hexagonal WN (P-6m2) by r²SCAN => volume 10.2 Å³ per atom [measured: volume = 10.23 Å³/atom (diffraction)]
ordered Ga0.5Al0.5N (R-3m) by PET-OMAD-S (machine-learned potential) => mean lattice thermal conductivity at 300 K 16.31 W/(m K), lattice thermal conductivity across the c axis at 300 K 16.80 W/(m K), lattice thermal conductivity along the c axis at 300 K 15.31 W/(m K), mean lattice thermal conductivity at 300 K with a single isotope of each element 16.40 W/(m K)
La2SeO5 (Aem2), at 4 GPa by r²SCAN (remark: without LO-TO splitting) => top optical phonon 832 cm⁻¹
Pt2Ge (P63/mmc) by SevenNet-l3i5 (machine-learned potential) (remark: doubtful: it relaxed to a cell whose proportions differ from the given one's by over 8%; without LO-TO splitting) => top optical phonon 202 cm⁻¹
Ti6AlIn2N3 (C2/m) by SevenNet-0 (machine-learned potential) => shear modulus (Hill average) 52.56 GPa, Young's modulus (Hill average) 140.5 GPa, highest zone-centre vibration of the computed cell 511.7 cm⁻¹, energy of mixing from Ti2InN and Ti2AlN in the R-3m structure -1.321 meV/atom, Poisson's ratio (Hill average) 0.336, longitudinal speed of sound in a polycrystal 6.093 km/s
Li2GeO3 (Cmc21) by PBEsol => lowest optical phonon at the zone centre (negative if imaginary) 150.1 cm⁻¹, mean lattice thermal conductivity at 300 K 12.21 W/(m K), mean lattice thermal conductivity at 300 K with a single isotope of each element 12.49 W/(m K)
Be2SnZn2S5 (Imm2) by mBJ => calculated band gap 0.74 eV
La2AgNiSb2 (P-6m2) by HISS+SOC => density of states within about 0.2 eV of the Fermi level 0.704 states/eV per atom
H-phase Ti2AlC by TM => density of states within about 0.2 eV of the Fermi level 0.348 states/eV per atom
W2TaAl3 (Cmmm) by r²SCAN => density 11.16 g/cm³, mean distance to the nearest neighbour 2.707 Å, lattice constant a 4.318 Å, lattice constant b 10.14 Å, lattice constant c 4.278 Å, mean distance from the W site to its 12 nearest neighbours 2.829 Å
Rh10SnPb (C2/m), -2% uniaxial strain along [100] by PET-OMat-S (machine-learned potential) (remark: without LO-TO splitting) => top optical phonon 219 cm⁻¹
ZrAgPdAl (F-43m) by r²SCAN => energy of formation -0.52 eV per atom
Hf2CrMn2Fe (C2/m) by r²SCAN (remark: doubtful) => lowest optical phonon at the zone centre (negative if imaginary) 136.4 cm⁻¹
Z-phase TaCrN (P4/nmm), +1% biaxial strain in the (100) plane by MACE-MPA-0 (machine-learned potential) => volume 11.3 Å³ per atom
Ba3HfZr2O9 (P-3m1) by optB88-vdW (remark: doubtful) => hole mass (harmonic mean over directions) 1.270 m_e
Zr4TiAg (P4/mmm) by optB88-vdW => density of states within about 0.2 eV of the Fermi level 1.210 states/eV per atom